* In$_3$Ga$_2$P$_3$As$_2$ in No. 44: SevenNet-0 (machine-learned potential) atomic volume 25.2 A^3/atom
* GaF$_3$ in No. 221: PBEsol atomic volume 13.5 A^3/atom [observed: GaF3 (R-3c): volume = 11.77 Å³/atom (293 K, diffraction)]
* ordered MgSe$_{0.75}$S$_{0.25}$ in No. 221: rSCAN atomic volume 19.7 A^3/atom
* ordered Zn$_{0.5}$Cd$_{0.5}$O in No. 115: PBE atomic volume 14.6 A^3/atom
* NaH in Fm-3m: r2SCAN atomic volume 13.8 A^3/atom [observed: volume = 14.53 Å³/atom (diffraction)]
* LiAg$_2$Au in No. 69: LDA atomic volume 15.4 A^3/atom
* Ni3SnPbS2 in R-3m: RPBE atomic volume 18.6 A^3/atom
* KGdO$_2$ in No. 166: PBEsol atomic volume 16.3 A^3/atom
* HfTiGe2Si2 in F222: PET-MAD-S 1.6 (machine-learned potential) atomic volume 15.9 A^3/atom
* B1 CsCl: r2SCAN atomic volume 42.7 A^3/atom [observed: volume = 43.24 Å³/atom (diffraction)]
* MnCoFe$_5$Ni in No. 123: PBE atomic volume 11.6 A^3/atom
* ordered Mg$_{0.5}$Zn$_{0.5}$O in No. 156: rigid-ion Morse (force field) atomic volume 11.8 A^3/atom
* RuCoAl in Cmcm: PBEsol atomic volume 12.6 A^3/atom
* delta-GaSe: PBE+D3(BJ) atomic volume 24.5 A^3/atom [observed: volume = 24.41 Å³/atom (diffraction)]
* B20 PtAl in P213: PBEsol atomic volume 14.4 A^3/atom
* Si: SevenNet-l3i5 (machine-learned potential) atomic volume 20.4 A^3/atom [observed: volume = 20.02 Å³/atom (298 K, diffraction)]